First-principles data

DFT (PBEsol) gives ordered La2GaSi2.5Ge0.5 (C2, monoclinic) a density of states N(E) averaged over approximately EF ± 0.4 eV of 0.423 states/eV per atom, a highest Γ-point phonon frequency of the simulation cell of 419.9 1/cm and an E_mix (ref. La2GaSi3 and La2GaGe3, both Imm2) of 1.944 meV atom⁻¹.
DFT (PBEsol) gives ordered Cd0.5Hg0.5S (P-4m2, tetragonal) (at 8 gigapascals) a volume of 22.7 A^3/atom.
hybrid DFT (HSE06) gives VHfCo2 (P4/mmm, tetragonal) a calculated energy band gap of 0.00 eV.
DFT (r2SCAN) gives TiCaO3 (R-3, rhombohedral) a volume of 12.1 A^3/atom. As measured, TiCaO3 (Pnma) has a volume of 11.18 Å³/atom (diffraction).
DFT (r2SCAN) gives Ba2OTe (P4/nmm) (+4.5% shear strain between [001] and [100]) a mean NN distance of 2.785 Å, a minimum first-shell distance around O of 2.444 Å and a largest O–ligand distance in the first coordination shell of 2.728 Å.
rSCAN gives InTi2N (R3m, rhombohedral) a density of states N(E) averaged over approximately EF ± 0.2 eV of 0.561 states/eV per atom and a Fermi-surface average of vF of 2.813 10⁵ m/s.
mBEEF gives CsCl-type PdCa (Pm-3m, cubic) a density of states N(E) averaged over approximately EF ± 0.4 eV of 0.337 states/eV per atom.
DFT (PBEsol) predicts that KIO3 (P63) has a calculated energy band gap of 4.45 eV. Experiment gives KIO3 (P1) an optical gap of 4.02 eV (single crystal, 298 K, optical absorption edge).
SCAN+rVV10 gives ordered Mg0.5Zn0.5Se (P-4m2, tetragonal) (at 1 gigapascals) a calculated energy band gap of 2.46 eV.
DFT (PBEsol) gives wurtzite ZnS (-0.8% uniaxial deformation along [11-20]) an energy relative to the unstrained structure of 0.401 meV atom⁻¹ and an axial stress under uniaxial loading (tensile positive) of -0.755 GPa.
DFT (r2SCAN) predicts that ZrV4Mo (F-43m) (remark: doubtful: the average over energy may be far from the value at the Fermi level itself, and can even change the other way) has a density of states N(E) averaged over approximately EF ± 0.2 eV of 1.397 states/eV per atom.
hybrid DFT (HSE06) predicts that Cu3InSnSe2 (R-3m) has a density of states N(E) averaged over approximately EF ± 0.2 eV of 0.401 states/eV per atom.
BEEF-vdW gives SnMgNa2Se4 (I-4, tetragonal) (at 1 gigapascals) a volume of 29.5 A^3/atom.
MACE-MPA-0 (machine-learned potential) gives CuPSe (Pmn21) a K0 of 57 GPa.
DFT (PBEsol) gives GaIn2Lu2N5 (R-3m, rhombohedral) (remark: doubtful) a mean clamped-ion dielectric constant of 9.491 and an orientationally averaged refractive index in the long-wavelength limit of 3.081.
SevenNet-l3i5 (machine-learned potential) predicts that AgCa (Cmcm, orthorhombic) (remark: without LO-TO splitting) has a maximum zone-center phonon frequency (no LO-TO splitting) of 169 1/cm.